We ran r2SCAN+rVV10 on MnTe2 in R-3m, no. 166 (biaxial ε∥ = -0.8%, (0001) plane) and found that its atomic volume is 26.5 Å3/atom. In the lab, unstrained MnTe2 (Pa-3) shows a volume of 27.89 Å³/atom (diffraction). We ran GGA-PBEsol on Ru3Pt2Ni in C2/m, no. 12 and found that its atomic volume is 13.5 Å3/atom. When CrMnGe in P63/mmc, no. 194 is calculated with GGA-PBEsol, the atomic volume is 11.9 Å3/atom. When Na2SiMoN4 in I-4, no. 82 (biaxial ε∥ = +4.5%, (001) plane) is calculated with r2SCAN meta-GGA, the atomic volume is 14.0 Å3/atom. We ran DFT-LDA on BiF3 in Cmcm and found that its atomic volume is 12.9 Å3/atom. Measurements on BiF3 (Fm-3m) find a volume of 12.09 Å³/atom (295 K, diffraction). When Ba4SSe3 in Cmmm, no. 65 is calculated with HSE06 hybrid DFT, the atomic volume is 35.5 Å3/atom. We ran GGA-PBEsol on Ti2Cu3 in I4/mmm and found that its atomic volume is 13.4 Å3/atom. Experiment gives it a volume of 13.77 Å³/atom (diffraction). We ran GGA-PBEsol on Sr2Mg3GaSn4 in P-4m2 and found that its atomic volume is 27.0 Å3/atom. We ran r2SCAN meta-GGA on Ge7Si6C in R3m, no. 160 (P = 4 GPa) and found that its atomic volume is 19.1 Å3/atom. We ran r2SCAN+rVV10 on TiSTe in Aem2 and found that its atomic volume is 24.2 Å3/atom. When Mg4S2SeTe in P3m1, no. 156 (biaxial ε∥ = +2%, (0001) plane) is calculated with GGA-PBEsol, the atomic volume is 26.2 Å3/atom. When NbRh in P2/m is calculated with GGA-PBEsol, the atomic volume is 15.3 Å3/atom. As measured, NbRh (P4/mmm) has a volume of 15.38 Å³/atom (diffraction). When CuAu-type CuInS2 (biaxial ε∥ = +0.8%, (001) plane) is calculated with HSE06 hybrid DFT, the atomic volume is 21.6 Å3/atom. Experiment gives unstrained CuInS2 (I-42d) a volume of 21.22 Å³/atom (diffraction). When ZrMo2O8 in P-3m1, no. 164 (P = 6 GPa) is calculated with r2SCAN+rVV10, the atomic volume is 12.4 Å3/atom. Measurements on ZrMo2O8 (C2/c) at ambient pressure find a volume of 13.00 Å³/atom (diffraction). When PbCdSe2 in P3m1 (at 4 GPa) is calculated with SevenNet-l3i5 (machine-learned potential), the atomic volume is 31.4 Å3/atom. When NdVO3 in Pm-3m, no. 221 is calculated with r2SCAN meta-GGA (remark: doubtful), the atomic volume is 11.5 Å3/atom. As measured, NdVO3 (Pm-3m) has a volume of 11.77 Å³/atom (diffraction). We ran rev-vdW-DF2 on Mn2MoS4Se2 in P3m1, no. 156 and found that its atomic volume is 18.0 Å3/atom. We ran SevenNet-l3i5 (machine-learned potential) on Pb2HfSnO6 in P4/mmm, no. 123 and found that its atomic volume is 14.2 Å3/atom. When SnSb2Se2Te2 in I-4m2 is calculated with GGA-PBEsol, the atomic volume is 29.2 Å3/atom. We ran r2SCAN meta-GGA on CuPbF6 in P3, no. 143 and found that its atomic volume is 13.8 Å3/atom. We ran r2SCAN+D3(BJ)+SOC on Rb2LaSbTe3S in Pm and found that its atomic volume is 36.8 Å3/atom. We ran MACE-MPA-0 (machine-learned potential) on VAg in P21/m, no. 11 (remark: doubtful) and found that its atomic volume is 15.7 Å3/atom. When V7Cr6 in R-3m, no. 166 is calculated with r2SCAN meta-GGA, the atomic volume is 12.7 Å3/atom. We ran r2SCAN meta-GGA on Mg2In4AlZnSn4 in I222, no. 23 (biaxial ε∥ = -0.5%, (010) plane) and found that its atomic volume is 24.6 Å3/atom.